DFT results

Zr₃Ni₄As₄ (No. 71) was studied in r2SCAN, where its enthalpy of formation equals -0.82 eV/atom. PaAs₂ (No. 129) was studied in r2SCAN, where its atomic volume equals 21.9 Å3/atom. As measured, it has a volume of 21.33 Å³/atom (diffraction). Within HSE06, with r2SCAN's spin-orbit correction, Sr₂ZnS₃ (No. 62) is found to have a theoretical photodiode Eg of 3.33 eV. Within Boltzmann equation in r2SCAN, with Na's mass set to 5.8, Na2TiGeO5 (P4/nmm) (temperature: 300, mass of: Na, mass: 5.8) is found to have a r²SCAN BTE mode-averaged phonon linewidth normalized by frequency at 300 K with mass substitution on one element of 14.17 %. Within HSE06, Ba₂PbTeO₆ (No. 12) is found to have a theoretical band-gap energy of 3.10 eV. Within BSE on r2SCAN, CeAgPO (R-3m) is found to have an O K-edge XLD of 0.88 Mb and an E_CBM − E_peak for the first O K-edge XANES peak (BSE) of -0.2 eV. Within r2SCAN, Bi₁₀Se₃ (No. 166) (wavelength: 633, thickness: 10) is found to have a planar-surface αs of 36 %, a daylight transmittance at a film thickness of 10 nm of 9 %, a photon-energy span of the hyperbolic band of 0.00 eV, a difference in reflectivity between polarization directions at a wavelength of 633 nm of 5 points, a ⟨σ_abs⟩/V over the 400–700 nm band for a small sphere in H₂O of 8.3 μm² per μm³ and a ⟨σ_abs⟩/V over the 700–1350 nm band for a small sphere in H₂O of 2.7 μm² per μm³. Within Boltzmann equation in r2SCAN+rVV10, Cu₂HgSiTe₂Se₂ (No. 42) (temperature: 300) is found to have a mean phonon thermal conductivity κph at 300 K calculated using r2SCAN with van der Waals corrections of 0.889 W/mK, a κ_lat along the lowest-conductivity axis (T = 300 K, BTE, r²SCAN) of 0.67 W/mK, a lattice thermal conductivity anisotropy ratio κ_max/κ_min at 300 K (BTE, r2SCAN) of 1.50, a mean relative spectral width of the phonon modes at 300 K from Boltzmann transport theory at the r²SCAN level of 4.41 % and a relative coherence contribution to the lattice thermal conductivity at 300 K (BTE, r2SCAN) of 11.36 %. Within isotropic Eliashberg theory in r2SCAN, NiRu₃Al₄ (No. 47) is found to have an isotropic Eliashberg Tc (r2SCAN, SOC-corrected where applicable) of 0.0 K. orthorhombic perovskite YGaO₃ was studied in DD-r2SCANH with spin-orbit coupling, where its theoretical band-gap energy equals 6.94 eV. Within r2SCAN+rVV10, Rb₂TeSe₄ (No. 12) is found to have a lattice thermal conductivity along the a axis at 300 K from the Boltzmann transport equation with r2SCAN of 1.02 W/mK, a b-axis lattice thermal conductivity at 300 K from the Boltzmann transport equation with r2SCAN of 0.86 W/mK, a lattice thermal conductivity along the c axis at 300 K (BTE, r2SCAN) of 1.35 W/mK, a Λ50 at 300 K (phonon BTE, r2SCAN) of 9.0 nm, an average LTC at 300 K excluding isotope scattering, from r2SCAN Boltzmann transport calculations of 0.99 W/mK and a four-phonon contribution to the total scattering rate of heat-carrying phonons at 300 K (BTE, r2SCAN) of 10.7 %. Cu₂Ga₂Te₃S (No. 5) (temperature: 300, mass of: Te, mass: 79.0) was studied in Boltzmann equation in r2SCAN, with Te's mass set to 79, where its orientation-averaged phonon thermal conductivity at 300 K from the Boltzmann transport equation using r²SCAN and a modified mass for one element equals 6.41 W/mK, its r2SCAN Boltzmann-transport lattice thermal conductivity κl along the best-conducting direction at 300 K after mass substitution on one element equals 7.02 W/mK, its lowest directional κL at 300 K (r2SCAN, phonon BTE, mass of one element altered) equals 6.05 W/mK, its κ_lat anisotropy ratio (max/min) at 300 K from the r2SCAN phonon BTE with mass substitution on a single element equals 1.16, its direction-averaged κL at 300 K without isotope scattering (r2SCAN phonon BTE, modified atomic mass for one element) equals 6.46 W/mK and its r²SCAN BTE mode-averaged phonon linewidth normalized by frequency at 300 K with mass substitution on one element equals 2.07 %. Within r2SCAN, B2 YCd (No. 221) is found to have a net magnetic moment μ of 0.00 μ_B/atom. Within r2SCAN+rVV10, ZrPd2 (Immm) is found to have an atomic volume of 16.9 Å3/atom. Na6OTe2 (P-3m1) was studied in r2SCAN, where its electronic part of the relative permittivity at the r²SCAN level equals 4.33. Li₂MgH₄ (No. 65) was studied in r2SCAN+rVV10, where its ρ equals 1.00 g/cm3, its energy above the convex hull of competing phases equals 41 meV atom⁻¹ and its cohesive energy equals 2.41 eV/atom.